Cu4Pd (P42/m, tetragonal)
functional: PBEsol+DMFT at 600 K with a fixed double counting, paramagnetic
PM-state E_gap (DMFT): 0.0 eV
effective mass enhancement from dynamical mean-field theory: 1.00
Sommerfeld coefficient γ per formula unit from DMFT: 4.1 mJ/(mol K²)
largest instantaneous local magnetic moment along one axis from DMFT: 0.57 Bohr magnetons
DMFT long-time local moment along one axis in the paramagnetic state, maximum over sites: 0.00 Bohr magnetons

MoO5Sb (P-1, triclinic)
functional: HSE06+D3
calculated Eg^dir: 2.20 eV
crystallographic density Dx: 5.71 g/cm³

protoenstatite (magnesium metasilicate)
functional: r2SCAN meta-GGA
average volume per atom: 10.8 Å3/atom
measured: volume = 10.75 Å³/atom (diffraction)

S7TiV2 (P21/m, monoclinic)
functional: r2SCAN+rVV10
calculated Eg: 0.00 eV